Computed values

1. gallium(III) oxide (Ga2O3) [#24]: r2SCAN+U net spin moment 0.00 μB/atom
2. Sc2Mg2N [P-3m1]: r2SCAN (remark: the magnetic order is undecided) largest local moment 0.15 μB, magnetic polarization J 0.11 T, spin polarization ratio at the Fermi energy (absolute value) 18 %, E(lowest non-FM order) − E(FM) 2.7 meV per magnetic atom
3. Ba6Ni3ScHfRuO18 [R3m]: r2SCAN+U heat of formation -2.49 eV atom⁻¹
4. Ba2Sb2Te5 (011) surface [#4]: r2SCAN E_surf 0.29 J/m²
5. iron(III) selenide (Fe2Se3) [#12]: r2SCAN+rVV10 largest local moment 3.18 μB, magnetic polarization J 0.00 T, E(lowest non-FM order) − E(FM) -396.2 meV per magnetic atom
6. Cu3In3Ga2P2S6 [I-42m]: HSE06 calculated E_g^dir 1.60 eV
7. Cu2Be2GeO5 [#2]: r2SCAN heat of formation -1.76 eV atom⁻¹
8. CoPd2ZrO6 [#2]: r2SCAN+U heat of formation -1.70 eV atom⁻¹
9. KCrSb [P4/nmm]: r2SCAN+rVV10 rigidity modulus 14 GPa, modulus of elasticity in tension 35 GPa
10. LaGaAl [P6/mmm]: r2SCAN ρ_calc 5.27 g/cm³, decomposition energy (negative if stable) 34 meV atom⁻¹, cohesive energy 4.12 eV atom⁻¹, electronic DOS g(E_F) 0.49 per eV per atom
11. monoclinic molybdenum dioxide: r2SCANh heat of formation -2.08 eV atom⁻¹; vs experimental value: formation enthalpy = -587.9 kJ/mol (298 K, Kubaschewski thermochemical tables)
12. GeNb2O7 [#14]: r2SCAN+rVV10 calculated E_g^dir 2.43 eV